Computed values

| Compound | Space group | Case | Method | Volume [Å³/atom] | expt. |
|---|---|---|---|---|---|
| B2 TiRu | Pm-3m | - | PET-OMat-S (machine-learned potential) | 14.6 | volume = 14.47 Å³/atom (diffraction) |
| sodium chloride | - | at 2 gigapascals | AM05 | 21.4 | NaCl (Fm-3m) at ambient pressure: volume = 22.19 Å³/atom (diffraction) |
| Hf3NbC4 | Pm-3m | - | PET-OMAD-S (machine-learned potential) | 11.9 | - |
| Pd | Fm-3m | - | PET-MAD-S 1.6 (machine-learned potential) | 14.9 | volume = 14.75 Å³/atom (diffraction) |